According to r2SCAN meta-GGA, Ba2O6YZr (C2/m, no. 12) (under 20 GPa) has a calculated band gap of 0.0 eV.
According to rev-vdW-DF2, MnSe (manganese selenide) (P-3m1, no. 164) (biaxial ε_∥ = +2%, (0001) plane) (remark: doubtful: it relaxed to a cell whose proportions differ from the given one's by over 8%) has a largest spin moment on one atom of 3.754 μB, a median energy of the optical transitions of 3.075 eV, an energy relative to the unstrained cell of 4.119 meV/atom and a mean in-plane stress, positive in tension of 1.497 GPa.
According to vdW-DF-cx, HgPbS3SeZn2 (Cm, no. 8) (cell parameters taken from CdHgZn2S3Se) has a calculated band gap of 0.3 eV.
According to LAK, Co3Pt5 (Cmmm, no. 65) (FM spin arrangement) has a density of states within about 0.4 eV of the Fermi level of 0.612 states/eV per atom, a spin polarisation near the Fermi level of -42.58 % and a largest spin moment on one atom of 2.334 μB.
At the DFT (PBEsol) level, Al2CTi6 (Fm-3m, no. 225) shows a magnetic moment of 0.2 μB/atom.
At the WC level, Cs4Mg2Cd2Sb3As (Fmm2) shows a calculated smallest direct gap of 0.393 eV.
According to r2SCAN meta-GGA, LiRbTe2Zn (I-4m2, no. 119) (cell parameters taken from KLiZnTe2) has a shear modulus (Hill average) of 15.99 GPa, a Young's modulus (Hill average) of 40.43 GPa, an elastic constant C11 of 62.00 GPa, an elastic constant C12 of 10.89 GPa and an elastic constant C13 of 17.02 GPa.
According to HSE06 hybrid DFT, O6SnTa2 (C2/m, no. 12) has a calculated band gap of 3.2 eV.
At the DFT-LDA level, HfZrMn4 (F-43m) (spins parallel) shows a volume of 13 Å³/atom.
According to r2SCAN meta-GGA, NaCl3 (sodium trichloride) (R-3m, no. 166) (+1% strain along the [1-100] axis, no transverse cell relaxation) has an electron effective mass of 0.70 m_e.
At the r2SCAN meta-GGA level, Cs2I6W (Fm-3m, no. 225) (remark: without LO-TO splitting) shows a highest zone-center phonon of 155 cm-1.
According to HSE06 hybrid DFT, alpha-strontium metasilicate (uniaxial [010] strain of -1.2%) has a calculated smallest direct gap of 6.492 eV.
At the HSE06 hybrid DFT level, Pb3Sr (Pm-3m, no. 221) shows a volume of 31 Å³/atom. In experiments on Pb3Sr (P4/mmm), the volume is 30.84 Å³/atom (diffraction).
According to rev-vdW-DF2, α-CF4 (C2/c) (remark: doubtful: two programs disagree under rev-vdW-DF2) has a volume of 13 Å³/atom. Experimentally, it has a volume of 13.32 Å³/atom (diffraction).
At the DFT (PBEsol) level, Mn2Fe2Ni3 (R3m) (at 10 GPa) shows a magnetic moment of 0.4 μB/atom.
According to vdW-DF2, In5Ga2PSb6 (R3m) (+1% biaxial strain in the (0001) plane) has a volume of 37 Å³/atom.
According to DFT (PBEsol), F2HNa (R-3m, no. 166) has an electron effective mass of 0.62 m_e.
At the r2SCAN+rVV10 level, CoPd3 (P4/nmm, no. 129) shows a density of states within about 0.2 eV of the Fermi level of 1.136 states/eV per atom and a spin polarisation near the Fermi level of -55.67 %.
According to DFT-LDA, Co4SnZn3 (I4/mmm, no. 139) has a density of states within about 0.2 eV of the Fermi level of 0.634 states/eV per atom, a shear modulus (Hill average) of 87.78 GPa, a Young's modulus (Hill average) of 229.9 GPa, an elastic constant C11 of 351.2 GPa, an elastic constant C12 of 81.64 GPa and an elastic constant C13 of 168.6 GPa.
At the DFT (PBEsol) level, Ti3NO2 (P-3m1) shows a volume of 9 Å³/atom.
At the SOGGA level, Pb2SnTe4Zn (P4/mmm, no. 123) (under 1.5 GPa) shows a density of states within about 0.2 eV of the Fermi level of 0.218 states/eV per atom.
At the r2SCAN+rVV10 level, Mo3Ti (Fm-3m, no. 225) (biaxial ε_∥ = +1%, (111) plane) shows a density of states within about 0.2 eV of the Fermi level of 0.788 states/eV per atom and a mean Fermi velocity of 5.663 10⁵ m/s.
According to DFT-LDA, chalcopyrite LiGaTe2 (I-42d) has a hole mass (harmonic mean over directions) of 0.323 m_e.
At the GW (G₀W₀@LDA) level, Al3InP4 (Amm2, no. 38) (biaxial ε_∥ = +1%, (100) plane) shows a calculated smallest direct gap of 2.133 eV.
According to r2SCAN+D3(BJ), C4H12F4O2Se2Sn2 (P-1) (remark: without LO-TO splitting) has a highest zone-center phonon of 3174 cm-1.
At the r2SCAN+D3(BJ) level, InGeP (P63mc) shows a density of states within about 0.2 eV of the Fermi level of 0.380 states/eV per atom.
At the r2SCAN meta-GGA level, HfTa3Si2C6 (P3m1) shows a formation energy of -0.1 eV/atom.
At the r2SCAN meta-GGA level, C4Nb4Ti (I4/m, no. 87) (+2% strain along the [110] axis, no transverse cell relaxation) shows a density of states within about 0.2 eV of the Fermi level of 0.458 states/eV per atom, an energy relative to the unstrained cell of 6.376 meV/atom and a uniaxial stress, positive in tension of 8.091 GPa.
At the HSE06 hybrid DFT level, Cd2MgO5Zn2 (P1, no. 1) (biaxial ε_∥ = -2%, (001) plane) shows a calculated smallest direct gap of 1.931 eV.
At the HISS level, Ag2CdGeTe3Se (Cm) shows a calculated smallest direct gap of 0.926 eV and a hole mass (harmonic mean over directions) of 0.233 m_e.
According to HSE06 hybrid DFT, HP-clinoenstatite magnesium metasilicate (strained +1.8% in shear between [001] and [010]) has a mean distance to the nearest neighbour of 1.696 Å, a shortest distance from O to its first shell of neighbours of 1.586 Å and a longest distance from O to its first shell of neighbours of 1.680 Å.
At the HSE06 hybrid DFT level, AlNb2Ru4Ti (R-3m, no. 166) (biaxial ε_∥ = -1%, (0001) plane) shows a density of states within about 0.2 eV of the Fermi level of 0.200 states/eV per atom, an energy relative to the unstrained cell of 4.138 meV/atom and a mean in-plane stress, positive in tension of -4.686 GPa.